DFT results

β-copper(I) gallium oxide by HSE06 -> calculated maximum bandgap in the neighbourhood of the Fermi energy 1.059 eV, calculated energy gap between occupied and unoccupied states 1.059 eV; vs expt.: band gap 1.47 eV (powder, diffuse reflectance absorption edge)
cinnabar-type HgSe (P3221), Sn substituting for Se, 1 in 12 by DD-r2SCANH+SOC -> calculated maximum bandgap in the neighbourhood of the Fermi energy 0.652 eV, calculated energy gap between occupied and unoccupied states 0.652 eV; vs expt.: undoped HgSe (F-43m): band gap 0.0 eV (zero-gap material)
Sc6InN7 (R-3) by HSE06 -> calculated maximum bandgap in the neighbourhood of the Fermi energy 1.702 eV, calculated energy gap between occupied and unoccupied states 1.702 eV
B1 lead sulphide, substitutional copper impurity at the lead site, 6.25% Cu by HSE06 -> calculated maximum bandgap in the neighbourhood of the Fermi energy 0.709 eV, calculated energy gap between occupied and unoccupied states 0.000 eV; vs expt.: undoped PbS (cubic, Fm-3m): band gap 0.41 eV (298 K)
Ag3NO3Se (R3c) by HSE06 -> calculated maximum bandgap in the neighbourhood of the Fermi energy 2.022 eV, calculated energy gap between occupied and unoccupied states 2.022 eV
Ag2HgSiSe2Te2 (C2), substitutional zinc impurity at the mercury site, 1 in 4 by HSE06 -> calculated maximum bandgap in the neighbourhood of the Fermi energy 0.919 eV, calculated energy gap between occupied and unoccupied states 0.919 eV
SrBi2ZrO6 (R3), neutral strontium vacancy, 40-atom cell by PBEsol -> calculated maximum bandgap in the neighbourhood of the Fermi energy 1.667 eV, calculated energy gap between occupied and unoccupied states 1.667 eV
filled skutterudite ThFe4P12 by HSE06 -> calculated maximum bandgap in the neighbourhood of the Fermi energy 1.067 eV, calculated energy gap between occupied and unoccupied states 1.067 eV
TlInTiF6 (Cm) by HSE06 -> calculated maximum bandgap in the neighbourhood of the Fermi energy 4.107 eV, calculated energy gap between occupied and unoccupied states 4.107 eV
Be2CuGaS4 (I-42m), substitutional silicon impurity at the gallium site, 1 in 4 by PBEsol+D3 -> calculated maximum bandgap in the neighbourhood of the Fermi energy 1.620 eV, calculated energy gap between occupied and unoccupied states 0.000 eV
wolframite-type magnesium molybdate (P2/c) by LDA -> calculated maximum bandgap in the neighbourhood of the Fermi energy 2.519 eV, calculated energy gap between occupied and unoccupied states 2.519 eV; vs expt.: MgMoO4 (C2/m): band gap 4.97 eV (single crystal, optical absorption edge)
phenacite-type trigermanium tetranitride by MS0 -> calculated maximum bandgap in the neighbourhood of the Fermi energy 2.595 eV, calculated energy gap between occupied and unoccupied states 2.595 eV